Calculated properties

Al5 Ir6 Li1 (Cmmm), uniaxially strained by +1.5% along [001] by MS-PBEl → theoretical band-gap energy 0.00 eV
Ga1 S1 (R-3m) by vdW-DF → effective mass of electrons 0.21 m₀
FeIrSe3 (Cmc21) by SevenNet-l3i5 (machine-learned potential) → Hill shear modulus 43.40 GPa, Young's modulus (Voigt–Reuss–Hill average) 116.9 GPa, Poisson's ratio (Hill) 0.346, longitudinal sound velocity vl (polycrystalline) 4.468 km/s, speed of sound (shear waves, polycrystal) 2.167 km/s, elastic-constant Debye temperature TD 279.6 K
B4 Ni1 (R-3m), biaxially strained by +0.8% in the (0001) plane by HSE06 → V/N 7.3 Å³ per atom
Cr1 Ni1 P1 Pt4 (P4/mmm) by PET-OMat-S (machine-learned potential) (remark: without LO-TO splitting) → highest-frequency Γ mode without LO–TO splitting 333 cm⁻¹
ordered Sn2.5Si0.5C2 (R3m), at 8 gigapascals by rev-vdW-DF2 → theoretical band-gap energy 0.00 eV
Mg3 N4 Pb1 Sr1 (P1), Cm configuration, 36% heteroatomic pairs by SCAN (remark: doubtful: it includes the strain energy of another functional's geometry) → energy relative to the Cm ordering with 46% unlike pairs -0.063 meV atom⁻¹
MnFePtCo (Imm2), -3.6% uniaxial strain along [100] by PBEsol → average DOS within approximately ±0.4 eV of the Fermi level 1.302 states/eV per atom, largest on-site spin moment 2.501 μB, elastic strain energy 9.101 meV atom⁻¹, tension-positive uniaxial stress -6.623 GPa
CaCoF5 (C2/m), -3% biaxial strain in the (001) plane, other dimensions held by r2SCAN → largest on-site spin moment 3.216 μB, elastic strain energy 22.77 meV atom⁻¹
Ag3 Ir6 Ru1 (P3m1) by PBEsol+DMFT → theoretical band-gap energy 0.00 eV
As7 Bi1 O12 (P1) by SevenNet-0+D3(BJ) (machine-learned potential) → V/N 15.4 Å³ per atom
W (Pm-3n) by PET-OMat-S (machine-learned potential) → V/N 16.4 Å³ per atom; vs lab value: volume = 16.42 Å³/atom (diffraction)
K4CdCl6 (R-3c), -3% biaxial strain in the (0001) plane by evGW0@r2SCAN → theoretical band-gap energy 7.20 eV
Co3 Fe1 (P6_3/mmc) by PET-OMat-S (machine-learned potential) → C44 59.63 GPa, Poisson's ratio (Hill) 0.283, longitudinal sound velocity vl (polycrystalline) 5.207 km/s, speed of sound (shear waves, polycrystal) 2.864 km/s, elastic-constant Debye temperature TD 427.2 K
Mn1 Pr1 Si1 (P4/nmm) by r2SCAN (remark: 4f moments left out) → average DOS within approximately ±0.2 eV of the Fermi level 0.728 states/eV per atom, spin polarization P close to the Fermi level -73.45 %, largest on-site spin moment 2.250 μB; vs lab value: Mn1 Pr1 Si1 (Pmmn): ordered moment = 2.86 μB (for Mn, 2 K, neutron powder diffraction)
Co2 Ge1 Si2 V1 (P4/mmm) by PBEsol+SOC → average DOS within approximately ±0.2 eV of the Fermi level 0.769 states/eV per atom, largest on-site spin moment 0.239 μB, largest orbital moment magnitude on any atom 0.012 μB